{"formula": "RhPtAgAl", "sg": "F-43m", "case": "at 10 GPa", "xc": "PBEsol", "cell volume per atom [Å³/atom]": 14.2}
{"formula": "AgCd2GaS4", "sg": "Pmn2_1, orthorhombic", "case": "-2.4% [001] uniaxial strain", "xc": "r2SCAN", "cell volume per atom [Å³/atom]": 23.3, "measured": "unstrained AgCd2GaS4 (Pmn21): volume = 23.30 Å³/atom (293 K, diffraction)"}
{"formula": "InBiTe2", "sg": "C2/c, monoclinic", "xc": "MACE-MPA-0 (machine-learned potential)", "cell volume per atom [Å³/atom]": 35.2}
{"formula": "Rb2ScSbTe4", "sg": "P2/m, monoclinic", "xc": "vdW-DF-cx", "cell volume per atom [Å³/atom]": 35.4}
{"formula": "CdGeAl2O5", "sg": "P3m1, trigonal", "xc": "rev-vdW-DF2", "cell volume per atom [Å³/atom]": 11.3}
{"formula": "RbZnAuTe2", "sg": "Cmme, orthorhombic", "xc": "CHGNet 0.3.0 (machine-learned potential)", "cell volume per atom [Å³/atom]": 35.6}
{"formula": "MnFe3", "sg": "R-3m, rhombohedral", "case": "+1.2% [0001] uniaxial strain", "xc": "MEAM (force field)", "cell volume per atom [Å³/atom]": 11.9}
{"formula": "B20 CoSi", "sg": "P2_13, cubic", "case": "+1% [111] uniaxial strain", "xc": "HSE06", "cell volume per atom [Å³/atom]": 10.4}
{"formula": "TaSn2", "sg": "P6222", "xc": "r2SCAN", "cell volume per atom [Å³/atom]": 20.5, "measured": "TaSn2 (Fddd): volume = 22.04 Å³/atom (diffraction)"}
{"formula": "MgZn2O3", "sg": "P3m1, trigonal", "case": "+2.4% [11-20] uniaxial strain", "xc": "PBEsol", "cell volume per atom [Å³/atom]": 11.9}
{"formula": "Pb2HgSeTe2", "sg": "I4/mmm, tetragonal", "xc": "PBEsol", "cell volume per atom [Å³/atom]": 30.5}
{"formula": "hexagonal ε-NbN", "xc": "TM", "cell volume per atom [Å³/atom]": 10.8, "measured": "NbN (Fm-3m): volume = 10.52 Å³/atom (diffraction)"}
{"formula": "Ti3Si5C8", "sg": "P3m1, trigonal", "case": "-2% (11-20) biaxial strain", "xc": "PBEsol", "cell volume per atom [Å³/atom]": 11.0}
{"formula": "ZrTiSe4", "sg": "P2/m", "case": "-1% uniaxial strain along [010]", "xc": "LDA", "cell volume per atom [Å³/atom]": 21.4, "measured": "unstrained ZrTiSe4 (P2/m): volume = 23.13 Å³/atom (diffraction)"}
{"formula": "Pt2Al", "sg": "Pmma, orthorhombic", "case": "+1.5% (001) biaxial strain", "xc": "PBEsol", "cell volume per atom [Å³/atom]": 14.7}
{"formula": "WZ AlAs", "case": "-2% [0001] uniaxial strain", "xc": "rVV10", "cell volume per atom [Å³/atom]": 23.6, "measured": "unstrained AlAs (F-43m): volume = 22.67 Å³/atom (diffraction)"}